Calculated properties

| compound | space group | case | method | result | observed |
|---|---|---|---|---|---|
| Na2H(BH4) | #122 | - | r2SCAN | compression modulus 18 GPa | - |
| Li2PtSb | F-43m | - | r2SCAN | G-modulus 34 GPa; Young's modulus of elasticity 90 GPa | - |
| VO2 | #61 | - | r2SCAN | theoretical density 4.50 g/cc; E_compound − E_competing phases 6 meV per atom; cohesive energy Ec 6.06 eV atom⁻¹; total DOS at the Fermi energy 0.06 per eV per atom | VO2 (P21/c): density 4.65 g/cm³; VO2 (P21/c): cohesive energy 5.96 eV per atom (heats of formation) |
| CsBa2Co2F9 | #160 | - | r2SCAN | V/N 15.2 Å³/atom | - |
| Li2Zn(CO3)2 | #148 | - | r2SCAN | enthalpy of formation -1.80 eV atom⁻¹ | - |
| CsMnF4 | #1 | - | r2SCAN+U | V/N 20.1 Å³/atom | CsMnF4 (P4/nmm): volume 16.66 Å³/atom (diffraction) |
| K2CuPtCl6 | #4 | - | r2SCAN+rVV10 | enthalpy of formation -1.34 eV atom⁻¹ | - |
| ZrPdSi | Pnma | - | r2SCAN | magnetic moment 0.00 μ_B/atom | - |
| RbLuHf2O6 | P-3m1 | - | r2SCAN+rVV10 | enthalpy of formation -3.46 eV atom⁻¹ | - |
| full-Heusler Rh2MnGe | - | - | PBE | calculated VBM–CBM gap 0.00 eV | - |
| Ba2TmBiO6 | #12 | - | PBE | enthalpy of formation -2.44 eV atom⁻¹ | - |
| Na3RhF6 | #12 | - | r2SCAN | magnetic moment 0.00 μ_B/atom | - |
| TaWO2Cl5 | #71 | - | HSE06 | calculated VBM–CBM gap 0.00 eV | - |
| Li2HoSb | #225 | - | r2SCAN | enthalpy of formation -0.39 eV atom⁻¹ | - |
| K2MgHgAs2 | #72 | - | HSEsol | magnetic moment 0.00 μ_B/atom | - |
| LiTlO2 | I41/amd | compare: structure | PBEsol against the same structure | PBEsol energy above the lower-energy polymorph reported for this attempt 15 meV per atom | - |
| FeNiGa2 | Fm-3m | - | r2SCAN | enthalpy of formation -0.18 eV atom⁻¹ | - |
| Mn(NH3)2Br2 | #12 | - | r2SCAN+rVV10 | magnetic moment 0.00 μ_B/atom | - |
| GaHCl2 | #2 | - | r2SCAN+rVV10 | theoretical density 2.72 g/cc; cohesive energy Ec 2.91 eV atom⁻¹ | - |
| Na3AgFe2O6 | #164 | - | r2SCAN+U | enthalpy of formation -1.43 eV atom⁻¹ | - |
| CsVS2 | #71 | - | r2SCAN+rVV10 | maximum atomic magnetic moment μ_max 1.27 μ_B; μ0M 0.00 T; E(lowest non-FM order) − E(FM) -39.4 meV per magnetic atom | - |
| perovskite NaOsO3 | - | - | PBE | V/N 11.1 Å³/atom | - |
| Ti3Nb2RhSn3 | #193 | - | r2SCAN | maximum atomic magnetic moment μ_max 0.16 μ_B; μ0M 0.04 T; modulus of the electron spin polarization P(EF) 11 %; E(lowest non-FM order) − E(FM) 1 meV per magnetic atom | - |
| Mg4Hg2CdF12 | P-31m | - | r2SCAN | theoretical density 4.87 g/cc; E_compound − E_competing phases 42 meV per atom; cohesive energy Ec 4.08 eV atom⁻¹ | - |